## Ga2IrZr5 [I4/mmm]
HSEsol results
electronic density of states near the Fermi level (within about 0.4 eV): 0.583 states/eV per atom

## Ag2PdCa3 [P4/mmm]
LDA results
electronic density of states near the Fermi level (within about 0.4 eV): 0.555 states/eV per atom

## BiSn5Mg6 [C2/m], neutral Mg vacancy (next to 2 Bi, 4 Mg and 6 Sn), 24 atoms per supercell
r2SCAN+rVV10 results
electronic density of states near the Fermi level (within about 0.4 eV): 0.377 states/eV per atom

## InLa2Ge2 [P4/mbm], Hg substitutional on In, 1 of 6 replaced
r2SCAN+SOC results
electronic density of states near the Fermi level (within about 0.4 eV): 0.433 states/eV per atom

## Pt2BaP2 [I4/mmm], neutral Ba vacancy, 25 atoms per supercell
r2SCAN+SOC results
electronic density of states near the Fermi level (within about 0.4 eV): 0.305 states/eV per atom

## WTaSe2Te2 [P3m1]
rVV10 results
electronic density of states near the Fermi level (within about 0.4 eV): 0.446 states/eV per atom

## Ca4Sr4Ba5 [P-1], neutral Ca vacancy (site 1 of 2), 26 atoms per supercell
r2SCAN results
electronic density of states near the Fermi level (within about 0.4 eV): 1.400 states/eV per atom

## SnPd4 [Fdd2], neutral Pd vacancy (12-fold site), 30 atoms per supercell
HSE06 results
electronic density of states near the Fermi level (within about 0.4 eV): 0.362 states/eV per atom

## Ag8Rh [I4/mmm]
HSEsol results
electronic density of states near the Fermi level (within about 0.4 eV): 0.329 states/eV per atom

## Nb6MnRh [Pm-3]
r2SCAN results
electronic density of states near the Fermi level (within about 0.4 eV): 0.843 states/eV per atom

## AlB2-type CrB2 [P6/mmm]
PBEsol+SOC results
electronic density of states near the Fermi level (within about 0.4 eV): 0.720 states/eV per atom
maximum spin magnetic moment on a single atom: 1.148 Bohr magnetons
maximum absolute site-resolved orbital moment m_orb: 0.017 Bohr magnetons
experiment: ordered moment = 0.5 μB (hexagonal C32 (AlB2-type), single crystal, for Cr, neutron scattering)

## Rh2TiSi [I4/mmm]
r2SCAN+rVV10 results
electronic density of states near the Fermi level (within about 0.4 eV): 0.464 states/eV per atom